DFT results

Measurements on unstrained GaAs (F-43m) find a volume of 22.59 Å³/atom (diffraction). At the bond-order (force field) level, zinc-blende GaAs (+1.2% equibiaxial strain in (110)) shows a mean atomic volume of 23.1 A^3/atom.
According to PET-OMat-S (machine-learned potential), Al1 Ga3 N4 [P3m1] (+0.5% equibiaxial strain in (0001)) has a mean atomic volume of 11.6 A^3/atom.
At the PBEsol level, GaBAs2 [R3m] shows a mean atomic volume of 18.4 A^3/atom.
At the r2SCAN level, Ni4 O8 Si1 Ti1 [F-43m] (under uniaxial strain of +1.6% in the [001] direction) shows a mean atomic volume of 9.9 A^3/atom.